Simulation summary

Within DFT-PBEsol, Co3IrSb4P4 (P1, No. 1) (remark: doubtful: the gap is so narrow that the bands may be crossed or inverted) is found to have a calculated electronic band gap of 0.1 eV.
A (001)-oriented film of PbCl2 (ca. 9 Å thick, outermost chlorine exchanged for bromine) was studied in DFT (LDA), where its IP equals 6.5 eV.
In the lab, GaTe0.5Se0.5 (alloy, monoclinic, C2/m) shows a band gap of 1.8 eV (nanostructure, photoluminescence). Within HSEsol, a substitutional Sb impurity at the Te site (SbTe) in Ga2TeSe (P-6m2, No. 187) (1 out of 8) (remark: doubtful) is found to have a calculated largest spacing between adjacent energy levels near the Fermi level of 0.331 eV, a total magnetization of the cell of 0.499 μB and a maximum local spin moment of 0.108 μB.
Within DFT-HSE06, Sr2CuOsO6 (I4/m, No. 87) is found to have a magnetic moment per atom of 0.3 Bohr magnetons per atom.
Within DFT-r2SCAN, a (11-20) slab of SrNiCu2 (R-3m, No. 166) (thickness t = 6.2 Å) is found to have an average nearest-neighbor distance of 2.503 Å, a slab thickness between the outermost nuclei of 4.351 Å and a minimum nearest-neighbour distance of 2.341 Å.
Experiment gives SrNbO3 (Pnma) a volume of 13.07 Å³/atom (diffraction). SrNbO3 (R-3c, No. 167) was studied in DFT-PBEsol, where its volume equals 13 Å^3/atom.
A (1 0 0) slab of Ti5In2Sn (I4/mmm, No. 139) (thickness t = 6.2 Å) was studied in SevenNet-0 (machine-learned potential), where its surface energy σ equals 1.4 J/m².
Within DFT-PBEsol, Lu substituting for Sc in LaSc2Zn (P4/mmm) (1 in 16) is found to have a substitution energy E_sub of 0.0 eV.
Within DFT-PBEsol, a substitutional Sb impurity at the S site (SbS) in Cu2Al2STe3 (C2, No. 5) (1 out of 4) is found to have a calculated largest spacing between adjacent energy levels near the Fermi level of 0.691 eV and a calculated highest occupied to lowest unoccupied eigenvalue gap of 0.000 eV.
A (1 0 0) slab of Ca2NbN3 (C2/c, No. 15) (thickness t = 9.2 Å) was studied in DFT-r2SCAN, where its IP equals 4.6 eV.
Within DFT-HSE06, a substitutional In impurity at the Hg site (InHg) (site 5 of 5) in Hg5Zn2Se2Te5 (Cm, No. 8) (1 out of 15) (remark: doubtful: it includes the strain energy of another functional's geometry) is found to have a substitution energy E_sub of 0.0 eV.
The (11-20) surface of Ca2Au2AsSb (P3m1) (4.5 Å film) was studied in DFT-r2SCAN, where its IP equals 3.8 eV.
Within DFT-PBEsol, a neutral O vacancy (2-fold site) in K2BaMnV2O8 (P-3m1) (28-atom cell, from the pure elements) is found to have a defect formation energy of 5.3 eV.
A neutral O vacancy in SrHfO3 (R-3c) (30-atom cell) was studied in DFT-r2SCAN, where its displacement d_max of the most displaced host atom equals 0.223 Å.
A (1 1 0) slab of IrRh3 (Pmmm, No. 47) (thickness t = 8.8 Å) was studied in HSEsol+SOC, where its calculated electronic band gap equals 0.0 eV.
A neutral Mg vacancy (VMg) in CaMgAu2 (P4/mmm, No. 123) (32-atom supercell, referenced to the pure elements) was studied in DFT-r2SCAN, where its defect formation energy equals 1.5 eV.